Calculated properties

CaRuPtSi₂ (I4̄m2)
functional: DFT (LDA)
lowest optical phonon at the zone centre (negative if imaginary): 148.2 cm⁻¹

LaAuAl (Imm2)
functional: DFT (PBEsol)
electron-phonon coupling constant λ: 0.390
electrons' mean free path at 300 K: 4.833 nm

BaSi6N8O (Imm2), -2.4% biaxial strain in the (001) plane
functional: DFT (PBEsol)
energy relative to the unstrained cell: 18.27 meV/atom
mean in-plane stress, positive in tension: -10.45 GPa

TiCoGe (P6₃/mmc)
functional: PET-OMat-S (machine-learned potential)
shear modulus (Hill average): 52.42 GPa
Young's modulus (Hill average): 141.6 GPa
elastic constant C11: 279.5 GPa
elastic constant C12: 142.6 GPa
elastic constant C13: 117.2 GPa
elastic constant C33: 170.6 GPa

Mg3STe2 (P-3m1), +2% biaxial strain in the (10-10) plane
functional: hybrid DFT (HSE06)
theoretical band gap: 0.87 eV

La3AuS6 (P-1), -2.4% biaxial strain in the (001) plane
functional: DFT (PBEsol)
volume: 24.5 Å³/atom

NbVAu₂ (P4/mmm)
functional: optPBE-vdW
lowest optical phonon at the zone centre (negative if imaginary): 71.84 cm⁻¹

SrCaAgP (F4̄3m)
functional: r2SCAN0
theoretical smallest direct gap: 1.151 eV

orthorhombic CsPbBr3 (Pnma), +1.6% uniaxial strain along [010]
functional: DFT (r2SCAN)
lattice constant a: 9.767 Å
lattice constant b: 4.685 Å
lattice constant c: 16.89 Å
density: 4.983 g/cm³
mean distance to the nearest neighbour: 3.121 Å
shortest distance from Cs to its first shell of neighbours: 3.708 Å
observed: CsPbBr3 (perovskite, Pnma): a = 5.874 Å (on the paper's own axes); unstrained CsPbBr3 (orthorhombic, Pnma): density 4.87 g/cm³ (300 K)

Ta₂MoCN₂ (Ama2)
functional: r2SCAN-L
density of states within about 0.4 eV of the Fermi level: 0.218 states/eV per atom

Nb2MoO8 (P1), +1.6% biaxial strain in the (001) plane
functional: EV93
theoretical band gap: 2.30 eV

Pt₅GaP (P4/mmm)
functional: PET-OMat-S (machine-learned potential)
remark: without LO-TO splitting
highest zone-center phonon: 340 cm-1

Pb₃Zn₂Se₅ (R3m)
functional: r2SCAN+rVV10
volume: 27.1 Å³/atom

MgIr₂Ga (P4/mmm), -1.5% biaxial strain in the (100) plane
functional: DFT (PBEsol)
density of states within about 0.2 eV of the Fermi level: 0.288 states/eV per atom
mean Fermi velocity: 8.426 10⁵ m/s
energy relative to the unstrained cell: 8.093 meV/atom
mean in-plane stress, positive in tension: -6.379 GPa

AuAlS2 (Pccm)
functional: MACE-MPA-0+D3(BJ) (machine-learned potential)
bulk modulus: 37 GPa

In4AlSb3P2 (Cm), +1% biaxial strain in the (001) plane, other dimensions held
functional: PET-OMAD-S (machine-learned potential)
energy relative to the unstrained cell: 2.002 meV/atom
mean in-plane stress, positive in tension: 1.077 GPa

PtCoSi (F4̄3m)
functional: DFT (PBEsol)
resistivity at 300 K: 4.2 μΩ cm

Ag₈SF₆ (R3̄), +1.5% biaxial strain in the (10-10) plane
functional: r2SCANh+SOC
theoretical band gap: 0.97 eV

AgNaCdSiS4 (I-4)
functional: DFT (PBEsol)
electron effective mass: 0.24 m_e

PtPdSe₄ (C2/m)
functional: r2SCAN+D3(BJ)
lowest optical phonon at the zone centre (negative if imaginary): 89.67 cm⁻¹

SrAuSi (P6₃/mmc)
functional: hybrid DFT (HSE06)
density of states within about 0.2 eV of the Fermi level: 0.579 states/eV per atom

SiO₂ (Ima2)
functional: DFT (r2SCAN)
remark: without LO-TO splitting
highest zone-center phonon: 1233 cm-1
observed: SiO2 (P42/mnm): highest zone-centre phonon 966.2 cm⁻¹ (Raman)

BiAsSe (C2/m), at 1 GPa
functional: MACE-MPA-0+D3(BJ) (machine-learned potential)
remark: without LO-TO splitting
highest zone-center phonon: 194 cm-1

LuWO₄ (P2/c), at 10 GPa
functional: HSEsol
remark: doubtful: the run may have ended in a false, metastable or unconverged electronic or spin state
theoretical band gap: 0.00 eV